DFT results

| formula | space group | case | method | volume [Å³/atom] | measured |
|---|---|---|---|---|---|
| SiGeO4 | Cmmm | - | GGA-PBE | 9.0 | - |
| HfPb5C3Ge3 | P3m1 | - | PET-OMat-S (machine-learned potential) | 24.0 | - |
| diaspore-type HGaO2 | - | -0.75% [010] uniaxial strain | MACE-MPA-0 (machine-learned potential) | 8.5 | unstrained HGaO2 (Pnma): volume 8.19 Å³/atom (diffraction) |
| Ti2VCN2 | Imm2 | - | GGA-PBE | 9.5 | - |
| Au2In | P63/mmc | at 10 GPa | GGA-PBE | 18.2 | - |
| Ag3AlO3 | R32 | - | SevenNet-0 (machine-learned potential) | 15.2 | - |
| h-TiAl2 | - | - | GGA-PBEsol | 15.6 | volume 16.09 Å³/atom (diffraction) |
| chalcopyrite MgSiN2 | I-42d | - | MACE-MPA-0 (machine-learned potential) | 10.8 | - |